Calculations on RhZrAs (space group F-43m, no. 216) with DFT (PBEsol) (remark: without LO-TO splitting) yield a highest zone-center phonon of 227 cm⁻¹. With DFT (PBEsol), we obtain for w-aluminium nitride (+1% axial strain along [0001] at fixed cross-section) (remark: without LO-TO splitting) a highest zone-center phonon of 703 cm⁻¹. In experiments on AlN (F-43m), the highest zone-centre phonon is 646 cm⁻¹ (film, infrared spectroscopic ellipsometry). Calculations on 6H-SiC (space group P63mc) (-0.5% biaxial strain in the (10-10) plane) with DFT (r2SCAN) (remark: without LO-TO splitting) yield a highest zone-center phonon of 966 cm⁻¹. When unstrained SiC (3-layer polytype, F-43m) is measured, the highest zone-centre phonon is 795 cm⁻¹ (Raman). With hybrid DFT (HSE06), we obtain for In$_{4}$CdP$_{4}$Se (space group R3m, no. 160) (+3.6% shear, axes [1-100] and [11-20]) (remark: without LO-TO splitting) a highest zone-center phonon of 331 cm⁻¹. Calculations on AuRbO$_{2}$ (space group Cmcm, no. 63) with DFT (PBEsol) (remark: without LO-TO splitting) yield a highest zone-center phonon of 602 cm⁻¹. With SevenNet-l3i5 (machine-learned potential), we obtain for rhombohedral elemental antimony (+1% (11-20) biaxial strain) (remark: without LO-TO splitting) a highest zone-center phonon of 152 cm⁻¹. As measured, unstrained Sb (A7 (Sb-I), R-3m) has a highest zone-centre phonon of 149.8 cm⁻¹ (300 K, Raman spectroscopy). With rVV10, we obtain for Zr3Se4TeS (space group Cm) (remark: without LO-TO splitting) a highest zone-center phonon of 279 cm⁻¹. Calculations on B1 indium mononitride (uniaxially strained by -0.5% along [111]) with PET-OMAD-S (machine-learned potential) (remark: without LO-TO splitting) yield a highest zone-center phonon of 298 cm⁻¹. Experimentally, InN (F-43m) has a highest zone-centre phonon of 457 cm⁻¹ (film, Raman scattering). With DFT (r2SCAN), we obtain for ordered Hg$_{0.25}$Mg$_{0.5}$Zn$_{0.25}$Se$_{0.25}$Te$_{0.75}$ (space group Amm2, no. 38) (remark: without LO-TO splitting) a highest zone-center phonon of 282 cm⁻¹. With PET-OMAD-S (machine-learned potential), we obtain for Au$_{3}$La$_{2}$Si (space group Pmm2, no. 25) (remark: doubtful: it relaxed to a cell whose proportions differ from the given one's by over 8%; without LO-TO splitting) a highest zone-center phonon of 293 cm⁻¹. With DFT (PBEsol), we obtain for chalcopyrite zinc silicon diarsenide (space group I-42d, no. 122) (remark: without LO-TO splitting) a highest zone-center phonon of 390 cm⁻¹. Calculations on Bi$_{2}$CsF$_{7}$ (space group Cmmm, no. 65) (uniaxially strained by -0.75% along [001]) with DFT (r2SCAN) (remark: without LO-TO splitting) yield a highest zone-center phonon of 449 cm⁻¹.